First-principles data

According to rVV10, C₄H₁₆B₅NO₁₁ (P1) (remark: doubtful: the cell isn't fully relaxed) has a volume per atom of 9.3 Å3/atom. Experimentally, it has a volume of 9.50 Å³/atom (120 K, diffraction).
At the r²SCAN level, MnFe₈Pt₃ (Pmmm) (remark: not the ground state; doubtful: it relaxed to a cell whose proportions differ from the given one's by over 8%) shows a lowest Γ-point phonon frequency excluding acoustic modes (imaginary reported as negative) of 75.34 1/cm.
According to GGA-PBEsol, RbCd4P2As (R-3m) has a volume per atom of 25.2 Å3/atom.
According to GGA-PBEsol, InAl₄As₄Sb (I4̄m2) (8 GPa) has a calculated lowest direct bandgap of 0.925 eV.
At the evGW0@r2SCAN level, coesite (silica) shows a calculated lowest direct bandgap of 9.441 eV and a median optical transition energy of 17.34 eV. Experimentally, SiO2 (P42/mnm) has an optical gap of 8.75 eV (single crystal, 290 K, optical absorption threshold).
According to rVV10, C₁₄H₁₂Cl₆Si₂ (P1̄) (remark: doubtful: the cell isn't fully relaxed) has an orientationally averaged effective hole mass (harmonic average) of 5.388 m₀.
According to LDA, BaHgSi (P63/mmc) has a lowest Γ-point phonon frequency excluding acoustic modes (imaginary reported as negative) of 58.16 1/cm.
At the r2SCAN+D3(BJ) level, Sb₂AsS₂ (C2/m) (+2.25% (001) biaxial strain) shows a strain energy per atom of 5.554 meV per atom and a direction-averaged in-plane stress σip (positive for tension) of 1.547 GPa.
According to LDA, carbon dioxide (P4₂/mnm) (4 GPa) has a volume per atom of 10.4 Å3/atom. When CO2 (Pa-3) at ambient pressure is measured, the volume is 14.82 Å³/atom (150 K, diffraction).
According to r2SCAN+D3(BJ), C₆F₄S₄ (P2₁/c) has an E_f of -0.32 eV atom⁻¹.
According to LDA+U, C₁₄H₈Fe₂N₆O₄S₄ (P1̄) (4 GPa) has a magnetization M of 0.05 Bohr magnetons per atom.
At the r2SCAN+rVV10 level, HfSnPt₂Se₈ (P2/m) shows a volume per atom of 23.8 Å3/atom.
According to SevenNet-0 (machine-learned potential), ScAl2Ga6 (P6/mmm) has an E_f of -0.16 eV atom⁻¹.
At the SevenNet-0 (machine-learned potential) level, Rb2UF6 (P-62m) shows an E_f of -3.28 eV atom⁻¹.
At the MACE-MPA-0 (machine-learned potential) level, Cu₅Al₄ (I4/mmm) shows a Hill shear modulus of 43.29 GPa, a Young's modulus (Voigt–Reuss–Hill average) of 115.8 GPa, a C11 of 176.1 GPa, a C12 of 89.36 GPa, a C13 of 92.81 GPa and a C33 of 167.0 GPa.
At the LDA level, InAl₄BP₆ (Cm) shows an E_f of -0.35 eV atom⁻¹.